- TlInCd2F4Cl2 (space group I4mm), at 4 GPa: r2SCAN+SOC volume 20 Å³ per atom
- ordered PbS0.8Se0.2 (space group R3m): PBEsol volume 28 Å³ per atom
- CsSnSbBr6 (space group P312): PBEsol volume 42 Å³ per atom
- skippenite (Bi2Se2Te) (space group R-3m): GFN1-xTB (tight binding) volume 27 Å³ per atom [lab value: volume 29.43 Å³/atom (diffraction)]
- B4PAs2Sb (space group R3m), -0.5% biaxial strain in the (11-20) plane: HSE06 volume 14 Å³ per atom
- sodium lutetium sulfide (NaLuS2) (space group R-3m), +3% biaxial strain in the (0001) plane: rev-vdW-DF2 volume 22 Å³ per atom [lab value: unstrained NaLuS2 (R-3m): volume 21.49 Å³/atom (293 K, diffraction)]
- CsCaTlF4 (space group I4mm): WC volume 20 Å³ per atom
- gamma-TiCu (space group P4/nmm), +1.2% biaxial strain in the (100) plane: PET-OMAD-S (machine-learned potential) volume 14 Å³ per atom [lab value: unstrained TiCu (P4/nmm): volume 14.22 Å³/atom (diffraction)]